DFT results

| compound | symmetry | system | measured | theory | remark | result |
|---|---|---|---|---|---|---|
| LiBGeO4 | I-4 | - | volume 9.99 Å³/atom (diffraction) | MACE-MPA-0+D3(BJ) (machine-learned potential) | - | volume 10.2 Å³ per atom |
| In3GaSbP3 | R3m | -0.5% (0001) biaxial strain | - | DFT-PBE | - | calculated band gap 0.00 eV |
| HfSn3S8 (hafnium tin sulfide) | - | 2D sheet, in-plane εxx = εyy = +2% | - | DFT (LDA) | - | electron affinity 6.12 eV |
| Na4TiP2O9 | Cmme | applied [010]–[100] shear of +6.75% | - | PET-OMAD-S (machine-learned potential) | - | energy relative to the unstrained cell 3.696 meV/atom; shear stress 1.639 GPa |
| Sc2Ge2Te5 | P-3m1 | - | - | DFT (LDA) | doubtful: it includes the strain energy of another functional's geometry | formation energy -0.67 eV per atom |
| TaNb3As2Bi2 | Cm | - | - | PET-OMAD-S (machine-learned potential) | - | lowest optical phonon at the zone centre (negative if imaginary) 79.20 cm⁻¹ |
| scandium aluminate (ScAlO3) | R32 | - | - | DFT-PBEsol | doubtful | hole mass (harmonic mean over directions) 1.767 m_e |
| La2AlLuO6 | Pm | +1.6% biaxial strain in the (001) plane | - | DFT-PBE | - | lattice constant a 5.957 Å; lattice constant b 3.919 Å; lattice constant c 7.596 Å; density 5.746 g/cm³; mean distance to the nearest neighbour 2.033 Å; shortest distance from La to its first shell of neighbours 2.331 Å |
| Ta3AlC2 (tantalum aluminum carbide) | P6_3/mmc | uniaxial [1-100] strain of +1% | unstrained Ta3AlC2 (P63/mmc): a = 3.09, c = 19.135 Å (293 K, diffraction), density 12.2 g/cm³ (theoretical density from lattice parameters) | DFT-PBE | - | lattice constant a 3.123 Å; lattice constant c 19.23 Å; density 12.22 g/cm³; mean distance to the nearest neighbour 2.311 Å; shortest distance from C to its first shell of neighbours 2.194 Å; longest distance from C to its first shell of neighbours 2.232 Å |
| 2H-silicon carbide | - | - | SiC (phase not stated): electron mass 0.6 m_e | DFT (LDA) | - | electron effective mass 0.35 electron masses |
| lanthanum lutetium oxide (LaLuO3) | P3m1 | - | - | PBE+D3 | - | volume 14.7 Å³ per atom |
| ordered CoGe0.5Si0.5 | P2_1 | - | - | revPBE | doubtful: it includes the strain energy of another functional's geometry | formation energy -0.31 eV per atom |
| ScPb2SbO6 | Imm2 | -0.8% biaxial strain in the (100) plane | - | DFT-PBE | - | lattice constant a 5.806 Å; lattice constant b 8.121 Å; lattice constant c 5.842 Å; density 8.163 g/cm³; mean distance to the nearest neighbour 2.096 Å; shortest distance from Sb to its first shell of neighbours 1.982 Å |
| CdZnSSe | P3m1 | uniaxial [0001] strain of -1.2% | Cd0.5Zn0.5S0.5Se0.5 (wurtzite, P63mc): band gap 2.45 eV (film, 300 K, optical transmission) | HSE06@PBE | - | calculated band gap 2.35 eV |
| ordered Mo0.5W0.5 | Cmmm | - | - | DFT-PBE | - | density 14.55 g/cm³; mean distance to the nearest neighbour 2.748 Å; lattice constant a 3.169 Å; lattice constant b 4.490 Å; lattice constant c 4.489 Å; mean distance from the Mo site to its 8 nearest neighbours 2.748 Å |
| CdZn3S2Se2 | P3m1 | - | - | DFT-PBE | - | volume 23.3 Å³ per atom |